Te3SeO8 (P-1): theory against experiment

Volume. Calculations give 14.38 Å³/atom with HSE06+D3, 14.71 Å³/atom with r2SCAN+D4 and 14.57 Å³/atom with r2SCAN+rVV10. Measurements give 14.64 Å³/atom (diffraction).